At the HSE level, RaMg2S2O (space group Immm) shows a calculated smallest direct gap of 3.229 eV.

At the TM level, Ba2SbO6 (space group Fm-3m) shows a volume of 15.8 Å³ per atom.

At the HSE level, θ-MnN (space group I4/mmm) (+1.5% uniaxial strain along [110]) shows a magnetic moment of 0.00 μB per atom.

At the GGA-PBEsol level, Sr2PtPd (space group Fm-3m) (remark: without LO-TO splitting) shows a highest zone-center phonon of 144 cm⁻¹.

At the WC level, RbCsMgBrCl3 (space group I4mm) (+3% biaxial strain in the (001) plane) (remark: without LO-TO splitting) shows a highest zone-center phonon of 299 cm⁻¹.

At the GGA-PBEsol level, orthorhombic BaSi2 (+1.6% biaxial strain in the (010) plane) shows a volume of 28.3 Å³ per atom. Experimentally, unstrained BaSi2 (Pnma) has a volume of 29.03 Å³/atom (diffraction).

At the GGA-PBEsol level, MoRh5 (space group P-62m) (remark: without LO-TO splitting) shows a highest zone-center phonon of 252 cm⁻¹.

According to GGA-PBEsol, Nb2MoRu4Ir (space group P4/mmm) has a volume of 14.6 Å³ per atom.

At the LDA level, InHCl (space group I4/mmm) (at 2 GPa) shows a lowest optical phonon at the zone centre (negative if imaginary) of 37.39 cm⁻¹.

According to TM, YZn5 (space group P6/mmm) has a volume of 16.3 Å³ per atom. When it is measured, the volume is 17.00 Å³/atom (diffraction).

According to RPA@r2SCAN, NaBeAs (space group P-6m2) has a formation energy of -0.53 eV per atom.

At the GGA-PBEsol level, Mg2Zn2Se3Te (space group Pm) shows a lowest optical phonon at the zone centre (negative if imaginary) of 45.60 cm⁻¹, a mean electronic relative permittivity of 6.345 and a long-wavelength refractive index (mean over directions) of 2.519.

According to r²SCAN, Y2CS (space group R3m) (-0.75% biaxial strain in the (11-20) plane) has an energy relative to the unstrained cell of 1.637 meV/atom and a mean in-plane stress, positive in tension of -1.826 GPa.

According to r2SCAN+D4+SOC, Ga5N4Sb (space group Cm) (remark: doubtful) has a density of states within about 0.2 eV of the Fermi level of 0.093 states/eV per atom.

At the r2SCAN+D3(BJ)-ATM level, InVO4 (space group I41/a) shows a volume of 10.9 Å³ per atom. As measured, InVO4 (Cmcm) has a volume of 13.53 Å³/atom (diffraction).

At the r²SCAN level, CaLaPdAu (space group F-43m) shows a volume of 24.2 Å³ per atom.

At the LDA level, MoSi2-type Ti2Pd (space group I4/mmm) shows a formation energy of -0.48 eV per atom.

According to G0W0+BSE, KBrI2 (space group P63/mmc) has a binding energy of the lowest direct exciton of 1.802 eV.

At the r²SCAN level, La2AlGaO6 (space group R-3) shows a formation energy of -3.29 eV per atom.

According to r²SCAN, In2B2AsSb3 (space group Pmm2) (remark: without LO-TO splitting) has a highest zone-center phonon of 509 cm⁻¹.

At the GGA-PBEsol level, ZrNbCGa (space group P-3m1) shows a volume of 15.3 Å³ per atom.

At the HSE level, CaTlInBr4 (space group Cm) shows a density of 4.312 g/cm³, a mean distance to the nearest neighbour of 2.977 Å, a lattice constant b of 4.315 Å, a lattice constant c of 9.372 Å, a β of the conventional cell of 117.2 ° and a mean distance from Tl to its 8 nearest neighbours of 3.565 Å.

At the HSE level, Mg2Pt4Zn2B (space group I4/mmm) shows a calculated band gap of 0.00 eV.

At the GGA-PBEsol level, CoPdNi4 (space group P3m1) shows a formation energy of 0.06 eV per atom.

According to HSE, HfRh2Ga (space group I4/mmm) has a volume of 15.3 Å³ per atom.

According to HSE, ordered In0.5Al0.5YN2 (space group I-4) has a formation energy of -1.04 eV per atom.

According to TM, VPtSi (space group P63/mmc) has a density of states within about 0.2 eV of the Fermi level of 1.043 states/eV per atom, a spin polarisation near the Fermi level of 41.47 % and a largest spin moment on one atom of 0.784 μB.

At the PET-OMat-S (machine-learned potential) level, Na2LiSbS4 (space group P-42m) (remark: without LO-TO splitting) shows a highest zone-center phonon of 397 cm⁻¹.

According to PBEsol+D3(BJ), CdZn5S4Se2 (space group P3m1) has an electron effective mass of 0.14 electron masses.

At the EAM (force field) level, TiW3 (space group Fm-3m) shows a volume of 16.3 Å³ per atom.

At the GGA-PBEsol level, HfZrO4 (space group Pmmn) (+1.5% shear strain between [010] and [100]) shows an energy relative to the unstrained cell of 1.345 meV/atom and a shear stress of 2.607 GPa.

At the LDA level, SnPb4Se4Te (space group R3m) shows a lowest optical phonon at the zone centre (negative if imaginary) of 32.39 cm⁻¹.